First-principles data

cubic strontium titanium oxide, +2.25% axial strain in the [111] direction by HSE06 → calculated smallest direct gap 3.444 eV; vs observed: unstrained SrTiO3 (perovskite, Pm-3m): smallest direct gap 3.75 eV (ellipsometry)
2H-tungsten telluride [P63/mmc, no. 194] by GW (G0W0 from PBE) → calculated smallest direct gap 1.317 eV